First-principles data

SrPbNb$_{2}$O$_{6}$ (space group P4/mmm) by DFT (r2SCAN) => average volume per atom 13 A^3/atom
HZO (space group P4/mmm) by DFT (PBE) => average volume per atom 11 A^3/atom
A-gadolinia, uniaxial [1$\bar{1}$00] strain of -3% by rigid-ion Morse (force field) => average volume per atom 15 A^3/atom; vs lab value: unstrained Gd2O3 (Ia-3): volume = 15.80 Å³/atom (293 K, diffraction)
MgZnO$_{2}$ (space group P3m1) by DFT (PBE) => average volume per atom 12 A^3/atom
MnNi$_{4}$B$_{2}$Si (space group I4/mcm) by DFT (PBE) => average volume per atom 10 A^3/atom
K2Li2TeSe3 (space group P3m1), at 0.5 GPa by DFT (PBE) => average volume per atom 29 A^3/atom
GeSi5 (space group I-4m2) by TPSS => average volume per atom 21 A^3/atom
hexagonal lanthana, +1.5% isotropic strain within the (0001) plane by revPBE => average volume per atom 17 A^3/atom; vs lab value: unstrained La2O3 (Ia-3): volume = 18.62 Å³/atom (diffraction)
simple cubic bismuth (space group Pm$\bar{3}$m) by LDA+SOC => average volume per atom 34 A^3/atom; vs lab value: Bi (R-3m): volume = 35.07 Å³/atom (78 K, diffraction)
BaHg2Si2Se7 (space group Pc) by DFT (PBEsol) => average volume per atom 29 A^3/atom
SrPbTi2O6 (space group I-42m), +0.5% biaxial strain in the (001) plane by PET-OMAD-S (machine-learned potential) => average volume per atom 12 A^3/atom
barium triselenide (space group P$\bar{4}$2$_{1}$m), +0.75% isotropic strain within the (001) plane by vdW-DF-cx => average volume per atom 28 A^3/atom; vs lab value: unstrained BaSe3 (P-421m): volume = 28.15 Å³/atom (diffraction)
pre-perovskite PTO (space group I4/m) by DFT (r2SCAN) => average volume per atom 15 A^3/atom; vs lab value: volume = 14.65 Å³/atom (293 K, diffraction)
LiScF4 (space group R-3m), at 1.5 GPa by DFT-LDA => average volume per atom 10 A^3/atom
B1 scandium mononitride, -3% isotropic strain within the (001) plane by DFT (PBE) => average volume per atom 11 A^3/atom; vs lab value: unstrained ScN (Fm-3m): volume = 11.46 Å³/atom (diffraction)
TiV$_{4}$Si$_{3}$ (space group I4/mcm), -3% isotropic strain within the (001) plane by DFT (PBE) => average volume per atom 13 A^3/atom